FeSbTe [P2$_{1}$/c] by r2SCAN → rigidity modulus 63 GPa, modulus of elasticity 145 GPa
nickel manganese telluride Ni$_{2}$MnTe$_{3}$ [P2$_{1}$/m] by r2SCAN → rigidity modulus 12 GPa, modulus of elasticity 30 GPa
L12 Cu$_{3}$Au [Pm$\bar{3}$m] by r2SCAN → rigidity modulus 53 GPa, modulus of elasticity 142 GPa [experiment: Cu3Au (fcc, Fm-3m): Young's modulus = 114.74 GPa (polycrystal)]
Sc4Pb2O [I4/mmm] by PBEsol → rigidity modulus 32 GPa, modulus of elasticity 86 GPa
La$_{2}$GeAs [Cmcm] by r2SCAN → rigidity modulus 38 GPa, modulus of elasticity 95 GPa
EuTiO3 [Pm-3m] by r2SCAN → rigidity modulus 114 GPa, modulus of elasticity 287 GPa [experiment: Young's modulus = 280 GPa (from the resonant ultrasound elastic moduli of Li et al.)]
thorium titanium germanide ThTiGe$_{3}$ [P6$_{3}$/mmc] by r2SCAN → rigidity modulus 70 GPa, modulus of elasticity 175 GPa
SrGa$_{2}$As$_{2}$O$_{7}$ [R32] by r2SCAN → rigidity modulus 22 GPa, modulus of elasticity 59 GPa